cubic HfPtSi (F4̄3m, #216), (111) biaxial strain, ε = +1.5%; RPBE; calculated band gap E_g: 1.0 eV
rhombohedral LiYS₂ (R3̄m, #166); DFT-LDA; calculated band gap E_g: 1.6 eV
trigonal BeZnSeTe (P3m1, #156), (0001) biaxial strain, ε = -1.5%; GW (G0W0@PBE); calculated band gap E_g: 2.5 eV
rorisite (CaFCl) (P4/nmm), +3% biaxial strain in the (001) plane; GW (G0W0@PBE); calculated band gap E_g: 9.0 eV
rocksalt SrS (Fm3̄m, #225), +2.4% uniaxial deformation along [111]; GW (G0W0@PBE); calculated band gap E_g: 3.9 eV [expt.: unstrained SrS (Fm-3m): band gap 4.1 eV (298 K)]
rhombohedral Li₃Al₂ (R3̄m, #166); r²SCAN; calculated band gap E_g: 0.0 eV
rocksalt NaF; AM05; calculated band gap E_g: 6.3 eV [expt.: optical gap 10.6 eV (lowest absorption peak)]
CuAl3 (Pm-3m); WC; calculated band gap E_g: 0.0 eV
2H-SiC (P63mc), -0.8% biaxial strain in the (0001) plane; revPBE+D3(BJ); calculated band gap E_g: 2.2 eV [expt.: unstrained SiC (2H, P63mc): band gap 3.3 eV]
orthorhombic NbMoN₂ (Imm2, #44), lattice parameters set to WMoN₂ values; GGA-PBEsol; calculated band gap E_g: 0.0 eV
trigonal GaCuS₂ (P3m1, #156); GGA-PBEsol; calculated band gap E_g: 0.0 eV [expt.: GaCuS2 (I-42d): band gap 2.49 eV]
VNbCP (R3m); PW91; calculated band gap E_g: 0.0 eV
tetragonal ordered Sc₀.₅Al₀.₅N (P4̄m2, #115), (001) plane strained biaxially by -2.4%, remaining dimensions unchanged; PBE0; calculated band gap E_g: 4.1 eV
tetragonal ordered Al₀.₂₅Sc₀.₂₅In₀.₅N (I4̄m2, #119); GGA-PBEsol; calculated band gap E_g: 0.9 eV
galena (PbS); GGA-PBEsol; calculated band gap E_g: 0.2 eV [expt.: band gap 0.42 eV (300 K)]
NaSbTe2 (R-3m), on the lattice of AgSbTe2; GGA-PBE; calculated band gap E_g: 0.7 eV [expt.: unstrained NaSbTe2 (alloy, Fm-3m): band gap 0.47 eV]
cubic GaP (F4̄3m, #216), lattice parameters set to GaAs values; HSE; calculated band gap E_g: 1.8 eV [expt.: unstrained GaP (zincblende, F-43m): band gap 2.25 eV (indirect)]
RuCu2Al (Fm-3m), on the lattice of ZrCu2Al; GGA-PBEsol; calculated band gap E_g: 0.0 eV
cubic ordered Zn₀.₇₅Cd₀.₂₅Se (P4̄3m, #215); HSE06@PBE; calculated band gap E_g: 2.1 eV [expt.: Zn0.75Cd0.25Se (alloy, F-43m): band gap 2.46 eV (film, 15 K, photoluminescence)]
defect chalcopyrite ZnGa₂Se₄; HSE06@PBE; calculated band gap E_g: 2.4 eV [expt.: band gap 2.2 eV (defect chalcopyrite, 298 K, approximate)]
diamond cubic Si (Fd-3m); GW (G0W0@PBE); calculated band gap E_g: 1.1 eV [expt.: band gap 1.11 eV (cubic)]
CuAu-ordered Ga2PAs (P-4m2), +2.25% biaxial strain in the (001) plane, other dimensions held; PBE+D3(BJ); calculated band gap E_g: 0.7 eV [expt.: unstrained Ga2PAs (alloy, F-43m): band gap 2.0 eV (300 K)]
rhombohedral Rh₃Sn₂S₂ (R3̄m, #166), lattice parameters set to Ni₃Sn₂S₂ values; GGA-PBEsol; calculated band gap E_g: 0.0 eV
body-centered cubic Mo, +2% uniaxial deformation along [111]; r²SCAN; calculated band gap E_g: 0.0 eV [expt.: unstrained Mo (Im-3m): band gap 0 eV (a metal, no gap)]
trigonal Zr₂HfN₃ (P3̄m1, #164); WC; calculated band gap E_g: 0.0 eV
trigonal ZrSiC₂ (P3m1, #156), -1.2% uniaxial deformation along [112̄0]; LDA (VWN); calculated band gap E_g: 0.7 eV
tetragonal ZrAu₂ (I4/mmm, #139); GGA-PBEsol; calculated band gap E_g: 0.0 eV
MgCdTe2 (P-4m2); PBE+D3; calculated band gap E_g: 1.6 eV
beta-Li₃Sb, -2.25% uniaxial deformation along [111]; HSE06@PBE; calculated band gap E_g: 1.1 eV [expt.: unstrained Li3Sb (β, Fm-3m): band gap 1.25 eV]
CaAl2Si2-type BaCd2As2 (P-3m1); HSE06@PBE; calculated band gap E_g: 0.9 eV [expt.: band gap 0.4 eV (CaAl2Si2-type trigonal, ceramic, four-probe electrical resistivity versus temperature)]
trigonal CaZn₂P₂ (P3̄m1, #164), P = 20 GPa; HSE06@PBE; calculated band gap E_g: 1.3 eV
rock-salt CsCl (Fm-3m); GGA-PBEsol; calculated band gap E_g: 4.9 eV [expt.: CsCl (Pm-3m): band gap 8.1 eV]